When KCdAs (P4/nmm) is calculated with evGW0, the computed band gap is 1.00 eV. When Ag2CdGeO4 (I-4) is calculated with hybrid DFT (HSE06), the computed band gap is 0.84 eV. We ran hybrid DFT (HSE06) on As1 Cu1 Ge1 Se1 (Pca21, no. 29) and found that its computed band gap is 0.75 eV. We ran hybrid DFT (HSE06) on N2 Se1 Th2 (P-3m1, no. 164) and found that its computed band gap is 2.35 eV. We ran hybrid DFT (HSE06) on Cd1 Se5 Zn4 (I-4, no. 82) and found that its computed band gap is 2.24 eV. Experimentally, Cd0.2Zn0.8Se (alloy, zincblende, F-43m) has a band gap of 2.37 eV (film, 300 K, spectroscopic ellipsometry). When body-centered orthorhombic BeH2 is calculated with hybrid DFT (HSE06), the computed band gap is 6.72 eV. We ran DFT (r2SCAN) on As1 In4 P3 (Amm2, no. 38) and found that its computed band gap is 0.74 eV. We ran hybrid DFT (HSE06) on Ba1 P2 Si1 (C2/c, no. 15) and found that its computed band gap is 1.44 eV.